First-principles data

At the HSE06@PBE level, a two-dimensional structure of SnSSe (space group Cm) (1L nanosheet) shows a calculated Eg (direct) of 1.557 eV. According to PBE0@PBE, a (100)-oriented SiGe surface (space group I-4m2) (H-passivated thin film, t = 7.8 Å) has a calculated Eg (direct) of 2.462 eV. According to r²SCAN, a (010)-oriented ZrTiS4 surface (space group P21/m) (5.5 Å thick layer) has a calculated Eg (direct) of 0.720 eV. According to PBE0@PBE, a (010)-oriented SnGeN2 surface (space group Ima2) (7.8 Å thick layer) has a calculated Eg (direct) of 3.184 eV. According to HSE06@PBE, AuAlS3 (space group Cc) has a calculated Eg (direct) of 1.319 eV. In the lab, bulk ZnO (wurtzite, P63mc) shows a band gap of 3.35 eV (300 K, direct). According to HSE06@PBE, a (10-10)-oriented B4 ZnO surface (11.4 Å thick layer) has a calculated Eg (direct) of 2.503 eV. At the HSE06@PBE level, a two-dimensional structure of BiSbTe3 (space group C2/m) (1L nanosheet) shows a calculated Eg (direct) of 1.354 eV. At the HSEsol level, a (010)-oriented BaAg2SnS4 surface (space group I222) (3.6 Å thick layer) shows a calculated Eg (direct) of 3.075 eV. At the GGA-PBEsol level, a (11-20)-oriented CdMgSSe surface (space group R3m) (6.2 Å thick layer) shows a calculated Eg (direct) of 2.156 eV. At the GGA-PBEsol level, ZnHgSSe (space group R3m) shows a calculated Eg (direct) of 0.171 eV. In the lab, BN (hexagonal (h-BN), P63/mmc) shows a smallest direct gap of 6.4 eV (film, 300 K, photocurrent spectroscopy). At the HSE level, a two-dimensional structure of BN (space group P-6m2) (5 layers thick) shows a calculated Eg (direct) of 5.867 eV. Experimentally, bulk Al2O3 (α, R-3c) has a band gap of 8.8 eV (300 K). According to HSE06@PBE, the (0001) surface of alpha-Al2O3 (space group R-3c) (4.3 Å film) has a calculated Eg (direct) of 5.069 eV. Experimentally, bulk WMoS4 (alloy, P63/mmc) has a smallest direct gap of 1.92 eV (80 K, reflectance). According to PBE+D3(BJ), a sheet of WMoS4 (space group Pm) (1 layer) has a calculated Eg (direct) of 1.794 eV. In experiments on bulk GaPO4 (P3121), the band gap is 7.1 eV. At the GGA-PBE level, a (100)-oriented GaPO4 surface (space group I-4) (7.4 Å thick layer) shows a calculated Eg (direct) of 3.237 eV. As measured, bulk ZnSnSb2 (chalcopyrite, I-42d) has a band gap of 0.4 eV (298 K). At the rev-vdW-DF2 level, a (110)-oriented chalcopyrite-type ZnSnSb2 surface (8.9 Å thick layer) (remark: doubtful: the gap is so narrow that the bands may be crossed or inverted) shows a calculated Eg (direct) of 0.610 eV. In experiments on La2O3 (C-form, Ia-3), the optical gap is 5.6 eV (film, onset of strong absorption, UV absorption edge). At the revPBE level, A-La2O3 shows a calculated Eg (direct) of 4.043 eV.